{"compound": "Ti7MnGe4", "space_group": "C2/m", "system": "+1.6% biaxial strain in the (001) plane", "method": "r2SCAN", "volume [Å³ per atom]": 16}
{"compound": "rhombohedral Ga3In2P3As2", "space_group": "#160", "system": "+0.5% biaxial strain parallel to (11-20)", "method": "HSE06", "volume [Å³ per atom]": 24}
{"compound": "tetragonal HgMgC4N4S4", "space_group": "#82", "method": "TM", "remark": "doubtful: it relaxed to a cell whose proportions differ from the given one's by over 8%", "volume [Å³ per atom]": 18}
{"compound": "hexagonal Mo3TiN4", "space_group": "#187", "method": "LDA", "volume [Å³ per atom]": 10}
{"compound": "cubic Mo7Ta", "space_group": "#229", "method": "r2SCAN+SOC", "volume [Å³ per atom]": 16}
{"compound": "monoclinic PdTeBr2", "space_group": "#11", "method": "r2SCAN+D3(BJ)", "volume [Å³ per atom]": 26}
{"compound": "orthorhombic RhBaSiGe2", "space_group": "#42", "method": "BEEF-vdW", "volume [Å³ per atom]": 21}
{"compound": "trigonal InLiSb", "space_group": "#164", "method": "PET-MAD-S 1.6 (machine-learned potential)", "volume [Å³ per atom]": 28}
{"compound": "MgTl2SiTe4", "space_group": "I-42m", "system": "+3% uniaxial strain along [100]", "method": "PBEsol", "volume [Å³ per atom]": 31}
{"compound": "tetragonal Mg4RbP3", "space_group": "#123", "method": "PET-OMat-S (machine-learned potential)", "volume [Å³ per atom]": 25}
{"compound": "GeSiC2", "space_group": "P-6m2", "system": "+1% uniaxial strain along [1-100]", "method": "rev-vdW-DF2", "volume [Å³ per atom]": 15}
{"compound": "trigonal Ga3N2As", "space_group": "#156", "method": "PET-OMAD-S (machine-learned potential)", "volume [Å³ per atom]": 15}
{"compound": "hexagonal ZnTi4C2Sb", "space_group": "#187", "method": "PBEsol", "volume [Å³ per atom]": 14}
{"compound": "tetragonal AlNi2Pd", "space_group": "#123", "system": "at 5 GPa", "method": "PET-OMat-S (machine-learned potential)", "volume [Å³ per atom]": 12}
{"compound": "MgCuAgHfTe4", "space_group": "I-4", "method": "optB88-vdW", "volume [Å³ per atom]": 33}
{"compound": "monoclinic KH2N", "space_group": "#11", "method": "PET-OMat-S (machine-learned potential)", "volume [Å³ per atom]": 14, "observed": "volume = 13.86 Å³/atom (diffraction)"}